{"formula": "CPb3", "sg": "Pm", "case": "-3.6% uniaxial strain along [100]", "xc": "r²SCAN+rVV10", "theoretical VBM–CBM gap [eV]": 0.0}
{"formula": "SrSc2TiO6", "sg": "P4/mmm", "case": "in the SrAl2TiO6 lattice", "xc": "HSE06", "theoretical VBM–CBM gap [eV]": 1.0}
{"formula": "MoSn2Se6", "sg": "R-3", "case": "in the MoSn2S6 lattice", "xc": "rev-vdW-DF2", "theoretical VBM–CBM gap [eV]": 0.0}
{"formula": "MoSTe", "sg": "R3m", "case": "(0001) in-plane biaxial strain of +1.2%", "xc": "rev-vdW-DF2", "theoretical VBM–CBM gap [eV]": 0.4}
{"formula": "Ga2SeS", "sg": "P-6m2", "case": "-1.2% biaxial strain in the (0001) plane", "xc": "r²SCAN+rVV10", "theoretical VBM–CBM gap [eV]": 1.8}
{"formula": "Ge2SSe", "sg": "R-3m", "xc": "PW91", "remark": "doubtful: so small a gap may close between the k-points", "theoretical VBM–CBM gap [eV]": 0.1, "lab value": "Ge2SSe (alloy, Pnma): band gap = 1.28 eV (optical absorption)"}
{"formula": "Sr2In2AlPb", "sg": "P3m1", "case": "+3.6% uniaxial strain along [1-100]", "xc": "r2SCAN", "theoretical VBM–CBM gap [eV]": 0.0}
{"formula": "titania-II", "case": "-1.5% [001] uniaxial strain", "xc": "WC", "theoretical VBM–CBM gap [eV]": 2.7, "lab value": "TiO2 (Pbcn): optical gap = 3.18 eV (nanostructure, roughly, taken as an indirect gap, at an unstated temperature, by EELS and diffuse reflectance, on a nanocrystalline powder)"}